- MoSi2C3 (Imm2): DFT (PBE) density of states within about 0.2 eV of the Fermi level 0.463 states/eV per atom
- Ru5Pt (P-6m2), +1.5% biaxial strain in the (0001) plane: DFT (PBE) density of states within about 0.2 eV of the Fermi level 0.990 states/eV per atom, energy relative to the unstrained cell 11.06 meV/atom, mean in-plane stress, positive in tension 8.288 GPa
- GaHg (No. 198), +2% [001] uniaxial strain: DFT (PBEsol) density of states within about 0.2 eV of the Fermi level 0.421 states/eV per atom
- NaCuGaS3 (No. 44): DFT (PBE) density of states within about 0.2 eV of the Fermi level 0.439 states/eV per atom
- MoIrGe2 (No. 4): DFT (PBEsol) density of states within about 0.2 eV of the Fermi level 0.656 states/eV per atom
- ordered PbTe0.5S0.5 (No. 69): DFT (r2SCAN) density of states within about 0.2 eV of the Fermi level 0.161 states/eV per atom
- antiperovskite Sc3SnC: DFT (r2SCAN) density of states within about 0.2 eV of the Fermi level 0.479 states/eV per atom, shear modulus (Hill average) 87.22 GPa, Young's modulus (Hill average) 205.7 GPa, elastic constant C11 233.6 GPa, elastic constant C12 43.62 GPa, elastic constant C44 82.40 GPa
- Rh2NiCu (No. 8), -1.5% [100] uniaxial strain: DFT-LDA density of states within about 0.2 eV of the Fermi level 1.418 states/eV per atom, mean Fermi velocity 2.040 10⁵ m/s, energy relative to the unstrained cell 1.590 meV/atom, uniaxial stress, positive in tension -2.916 GPa
- ordered Sn0.1Ge0.9 (No. 44), +1.5% [100] uniaxial strain: DFT (PBEsol) density of states within about 0.2 eV of the Fermi level 0.032 states/eV per atom, energy relative to the unstrained cell 1.638 meV/atom, uniaxial stress, positive in tension 1.501 GPa
- Pt3Hg (No. 221), (111) biaxial strain, ε = -0.8%: SCAN density of states within about 0.2 eV of the Fermi level 0.950 states/eV per atom, mean Fermi velocity 4.052 10⁵ m/s, energy relative to the unstrained cell 0.806 meV/atom, mean in-plane stress, positive in tension -1.255 GPa
- ReTaAs3 (No. 8), (100) biaxial strain, ε = +1%: DFT (PBEsol) density of states within about 0.2 eV of the Fermi level 0.372 states/eV per atom, energy relative to the unstrained cell 3.033 meV/atom, mean in-plane stress, positive in tension 2.807 GPa
- ZrPtSe4 (No. 164), -1% [11-20] uniaxial strain: DFT-LDA density of states within about 0.2 eV of the Fermi level 0.172 states/eV per atom
- W2IrAg (No. 25), under 6 GPa pressure: LAK density of states within about 0.2 eV of the Fermi level 0.596 states/eV per atom, mean Fermi velocity 4.182 10⁵ m/s
- AuInSn2 (No. 164): WC density of states within about 0.2 eV of the Fermi level 0.361 states/eV per atom, mean Fermi velocity 9.355 10⁵ m/s
- Hf2N (No. 136), +3% [001] uniaxial strain: rVV10 density of states within about 0.2 eV of the Fermi level 0.448 states/eV per atom
- AgCrF3 (No. 140), ISPIN = 1: DFT-LDA density of states within about 0.2 eV of the Fermi level 1.360 states/eV per atom, energy relative to the ferromagnetic start 1748 meV per Cr atom
- PbSiGe2 (No. 25), [100] axis strained by +4.5%, remaining dimensions unchanged: rev-vdW-DF2 (remark: doubtful) density of states within about 0.2 eV of the Fermi level 0.130 states/eV per atom
- PdNi3 (No. 225), under 12 GPa pressure: DFT (PBE) density of states within about 0.2 eV of the Fermi level 1.474 states/eV per atom, mean Fermi velocity 2.568 10⁵ m/s, spin polarisation near the Fermi level -54.72 %, largest spin moment on one atom 0.609 μB
- Rb5Ag3 (No. 156): DFT (PBE) density of states within about 0.2 eV of the Fermi level 0.551 states/eV per atom
- Pd4BC (No. 97): WC density of states within about 0.2 eV of the Fermi level 0.413 states/eV per atom
- FeB (No. 62), +1.2% [010] uniaxial strain: DFT (PBEsol) density of states within about 0.2 eV of the Fermi level 0.813 states/eV per atom, spin polarisation near the Fermi level -78.60 %, largest spin moment on one atom 1.150 μB, energy relative to the unstrained cell 0.743 meV/atom, uniaxial stress, positive in tension 2.559 GPa; vs measured: unstrained FeB (Pnma): ordered moment 1.1 μB (for Fe, 4 K, magnetisation)
- ordered Co2Hf0.5Zr0.5Si2 (No. 12), +2% biaxial strain parallel to (010), zero out-of-plane strain: WC density of states within about 0.2 eV of the Fermi level 0.559 states/eV per atom
- rock-salt CrN (Fm-3m): AM05 (remark: not the ground state) density of states within about 0.2 eV of the Fermi level 0.847 states/eV per atom, mean Fermi velocity 3.379 10⁵ m/s, spin polarisation near the Fermi level 24.07 %, largest spin moment on one atom 1.322 μB; vs measured: ordered moment 2.4 μB (for Cr, in the orthorhombic phase below the Néel point, by neutron diffraction)
- Ti3VAl2C2 (No. 156), +2% biaxial strain parallel to (0001), zero out-of-plane strain: DFT (r2SCAN) (remark: doubtful: the average over energy may be far from the value at the Fermi level itself, and can even change the other way) density of states within about 0.2 eV of the Fermi level 0.436 states/eV per atom
- hexagonal NiSe, under 3 GPa pressure: PBE+SOC density of states within about 0.2 eV of the Fermi level 0.599 states/eV per atom, mean Fermi velocity 4.389 10⁵ m/s
- TaNbCN (No. 123), (100) biaxial strain, ε = -2.4%: DFT (r2SCAN) density of states within about 0.2 eV of the Fermi level 0.380 states/eV per atom, mean Fermi velocity 9.026 10⁵ m/s, energy relative to the unstrained cell 25.11 meV/atom, mean in-plane stress, positive in tension -15.46 GPa
- Pd3GaBiS2 (No. 166), (10-10) biaxial strain, ε = +3%: DFT-LDA density of states within about 0.2 eV of the Fermi level 0.425 states/eV per atom
- ordered In0.5Ga0.5O (No. 99): r2SCAN+rVV10 density of states within about 0.2 eV of the Fermi level 0.251 states/eV per atom, mean Fermi velocity 3.469 10⁵ m/s
- NbZn3 (No. 221), lattice parameters set to MnZn3 values: LDA+SOC density of states within about 0.2 eV of the Fermi level 0.297 states/eV per atom, mean Fermi velocity 6.083 10⁵ m/s
- Mn2PCl (No. 156), ferromagnetic: DFT (PBEsol) density of states within about 0.2 eV of the Fermi level 0.700 states/eV per atom, mean Fermi velocity 1.399 10⁵ m/s, spin polarisation near the Fermi level -77.22 %, largest spin moment on one atom 3.587 μB
- rock-salt LaP (Fm-3m), +3% biaxial strain in the (001) plane, other dimensions held: PBE+D3(BJ) (remark: doubtful) density of states within about 0.2 eV of the Fermi level 0.099 states/eV per atom
- TaSn2Se6 (No. 164), (0001) biaxial strain, ε = +1%: PBE+D3(BJ) density of states within about 0.2 eV of the Fermi level 0.279 states/eV per atom, energy relative to the unstrained cell 2.018 meV/atom, mean in-plane stress, positive in tension 1.303 GPa